crystal & space group & observed & theory & result \\
\hline
LiMn2F6 & C2/c & - & DFT (PBE) & cell volume per atom 12 A^3/atom \\
Rb$_4$Ge$_4$Si$_3$O$_{16}$ & R3m & - & r2SCAN meta-GGA & formation energy -2.3 eV/atom \\
ZrPd$_2$Si$_2$ (114) & I4/mmm & - & r2SCAN meta-GGA & specific surface energy 1.7 J/m2 \\
YbMgPb & Pnma & - & r2SCAN meta-GGA & formation energy -0.5 eV/atom \\
BaAgSb & P6$_3$/mmc & - & r2SCAN meta-GGA & r2SCAN high-frequency relative permittivity 12.43 \\
Cs3AgSn4 & Pmmn & - & HSE06 hybrid DFT & calculated bandgap 1.1 eV \\
Na2FeTeO6 & P1 & - & r²SCAN+U & formation energy -1.6 eV/atom \\
Cs$_3$SrTlPb$_3$ & Cmc2$_1$ & - & r2SCAN meta-GGA & cell volume per atom 48 A^3/atom \\
Cr$_3$Ge & Pm$\bar{3}$n & - & DFT (PBE) & bulk modulus K 231 GPa \\
B2 CuBe & - & - & r2SCAN meta-GGA & calculated density 6.31 g/cm³; atomisation energy per atom 3.96 eV/atom; N(E$_F$) 0.23 per eV per atom \\
TlSnSbSe$_3$ & P6$_3$ & - & r²SCAN+rVV10 & rigidity modulus 10 GPa; Young modulus 26 GPa \\
high-temperature hexagonal cesium trichlorocuprate(II) & P6$_3$/mmc & CsCuCl3 (P6122): ordered moment 0.58 μB (for Cu, at 4.2 K, by neutron diffraction, on a single crystal) & DFT (PBE) & largest site-resolved magnetic moment 0.55 Bohr magnetons; volume magnetization μ$_{0M}$ 0.08 T; modulus of the electron spin polarization P(E$_F$) 100 %; energy change from FM to the most stable non-FM ordering 0.0 meV per magnetic atom \\